First-principles data

r2SCAN+rVV10 predicts that Cs2TiS4 (space group C2/c) has a density of 3.69 g/cm³ and a cohesive energy of 4.11 eV/atom. r2SCAN predicts that MgCo7 (space group No. 225) has a density of 7.92 g/cm³, an energy above competing phases of 131 meV/atom, a cohesive energy of 4.22 eV/atom and a states at Fermi level of 0.84 per eV per atom. r2SCAN with spin-orbit coupling gives Bi2O2S (space group Pnma) a spin splitting at the valence edge in r2SCAN of 0.000 meV, a Rashba coefficient of the valence edge in r2SCAN of 0.00 eV Å, a spin splitting at the conduction edge in r2SCAN of 0.000 meV, a Rashba coefficient of the conduction edge in r2SCAN of 0.00 eV Å and a valley splitting of the valence edge in r2SCAN of 0.000 meV. r2SCAN+U gives beta-B2O3 (space group No. 36) a formation energy of -2.6 eV/atom. Experiment gives B2O3 (phase not stated) a formation enthalpy of -1263.6 kJ/mol (298 K). r2SCAN+D4 predicts that ZrCl2 (space group No. 10) has a density of 3.55 g/cm³ and a states at Fermi level of 0.079 per eV per atom. r2SCAN gives NiTl7OF (space group No. 164) a density of 10.46 g/cm³, an energy above competing phases of 185 meV/atom, a cohesive energy of 2.72 eV/atom and a states at Fermi level of 0.37 per eV per atom. r2SCAN predicts that Li7CuF9 (space group Cm) has a density of 3.10 g/cm³, an energy above competing phases of 61 meV/atom and a cohesive energy of 4.22 eV/atom. r2SCAN gives NbCoNi (space group No. 74) a formation energy of -0.1 eV/atom. r2SCAN predicts that HfIr3 (space group No. 221) has a formation energy of -0.8 eV/atom. optB86b-vdW gives O2H5Cl (space group No. 12) (no spin) a volume of 10 Å³/atom. Measurements on O2H5Cl (P21/c) find a volume of 9.90 Å³/atom (diffraction). an independent-particle absorption spectrum (r2SCAN, shifted to HSE06's gap) predicts that K2CaSnO4 (space group No. 10) (gap: HSE06, wavelength: 589, thickness: 500) has a calculated height of the onset of absorption above the band gap of 0.25 eV, a spread of the onset of absorption between polarisations of 0.50 eV, an absorption coefficient at 589 nm of 0.00 per μm, a limiting solar efficiency of a film 500 nm thick of 0.3 %, a refractive index at 589 nm of 1.83 and a birefringence at 589 nm of 0.060. PBE predicts that TaBeB (space group No. 187) has a shear modulus of 226 GPa and a Young's modulus of 518 GPa. PBE predicts that CmPtAl (space group No. 62) has a largest atomic moment of 6.63 μB, a magnetisation of 0.00 T, a size of the spin polarisation at Fermi level of 0.0 % and a lead of parallel spins over the best other order of -8 meV per magnetic atom. PBE0 predicts that MnCl (space group R-3m) has a largest atomic moment of 4.39 μB, a magnetisation of 0.00 T and a lead of parallel spins over the best other order of -331 meV per magnetic atom. HSE06 predicts that CsAuS2 (space group No. 127) has a volume of 30 Å³/atom. GW (G₀W₀@r2SCAN) predicts that PbFCl-type CaBrF (space group No. 129) (start: r²SCAN) has a calculated band gap of 8.1 eV. PBE predicts that Ba2Mn2Sb2O (space group No. 194) has a magnetic moment of 0.0 μB/atom. r2SCAN predicts that BaGaGe (space group No. 187) has a volume of 28 Å³/atom. r2SCAN+U predicts that Ni7V2O11 (space group No. 8) (remark: the magnetic order is undecided) has a largest atomic moment of 1.66 μB, a magnetisation of 0.24 T and a lead of parallel spins over the best other order of -66 meV per magnetic atom. HSEsol gives LuCuS2 (space group No. 186) a formation energy of -1.6 eV/atom. PBE predicts that Fe7ZnC (space group No. 119) has a largest atomic moment of 2.78 μB, a magnetisation of 1.77 T, a size of the spin polarisation at Fermi level of 42 % and a lead of parallel spins over the best other order of 108 meV per magnetic atom. r2SCAN gives Ra2AuSb (space group No. 225) a volume of 38 Å³/atom. r2SCAN+U gives Mn2RhTiO6 (space group No. 1) a largest atomic moment of 4.01 μB, a magnetisation of 0.00 T and a lead of parallel spins over the best other order of -4.7 meV per magnetic atom. PBE predicts that pyrite-type SnO2 has a density of 7.25 g/cm³, an energy above competing phases of 102 meV/atom and a cohesive energy of 4.65 eV/atom. As measured, SnO2 (P42/mnm) has a cohesive energy of 1381.1 kJ/mol (atomisation enthalpy at 298 K). As measured, SnO2 (tetragonal, P42/mnm) has a density of 7 g/cm³. r2SCAN+rVV10 predicts that HPO3 (space group No. 19) has a magnetic moment of 0.0 μB/atom. r2SCAN+rVV10 gives KLiMgAs2 (space group No. 119) a calculated band gap of 0.1 eV. r2SCAN+U+V gives CsAg2F5 (space group No. 15) (element: Ag) a mean U by linear response in r2SCAN of 5.31 eV and a mean V to the ligands by linear response in r2SCAN of 1.25 eV. r2SCAN predicts that Na4HgCd2Ga (space group No. 115) (no spin) has a formation energy of -0.1 eV/atom. r2SCAN+rVV10 predicts that CsCu2Cl3 (space group No. 63) has a formation energy of -1.2 eV/atom. r2SCAN predicts that Ba2EuWO6 (space group No. 225) has a volume of 16 Å³/atom. r2SCAN+U+rVV10 gives TlMoCl3 (space group P21/m) a formation energy of -1.0 eV/atom. r2SCAN gives Na4GeO4 (space group No. 1) (no spin) a formation energy of -1.8 eV/atom.